Computed values

GGA-PBEsol predicts that CrFeB2 in #26 has an incompressibility of 302 GPa.
r2SCAN+rVV10 predicts that Sn2SiO4 in #135 has an average volume per atom of 13.4 Å^3/atom.
r²SCAN predicts that AgIrS2 in #11 has a ΔEf of -0.39 eV atom⁻¹.
r2SCAN+rVV10 predicts that TeS5 in #5 has a total magnetic moment per atom of 0.00 μB/atom.
r²SCAN predicts that AgGa2ZrO6 in #15 has a theoretical density of 5.68 g/cm^3, a formation energy ΔEcp relative to the most competing phases of 144 meV/atom and a cohesive energy of 5.20 eV atom⁻¹.
r2SCAN+U predicts that ZnFeO2 in Cm has an average volume per atom of 12.1 Å^3/atom.
r²SCAN predicts that Ho4Ga2AlSi2 in #12 has a ΔEf of -0.72 eV atom⁻¹.
r2SCAN+rVV10 predicts that MgMn2Rh2P4 in #11 has a theoretical density of 5.94 g/cm^3, a formation energy ΔEcp relative to the most competing phases of 121 meV/atom, a cohesive energy of 4.46 eV atom⁻¹ and a density of states at the Fermi energy of 0.39 per eV per atom.
r²SCAN predicts that VRu3 in #221 has a ΔEf of -0.09 eV atom⁻¹.
r2SCAN+rVV10 gives IrMo5Te8 in P1 (no spin) a theoretical density of 7.92 g/cm^3, a cohesive energy of 4.43 eV atom⁻¹ and a density of states at the Fermi energy of 0.472 per eV per atom.
r²SCAN gives Nd2EuVSe6 in #164 an average volume per atom of 26.4 Å^3/atom.
In the lab, Mg10Si3O14F4 (Pnnm) shows a volume of 9.83 Å³/atom (diffraction). r²SCAN predicts that superfluorous phase B (Mg10Si3O14F4) has an average volume per atom of 9.8 Å^3/atom.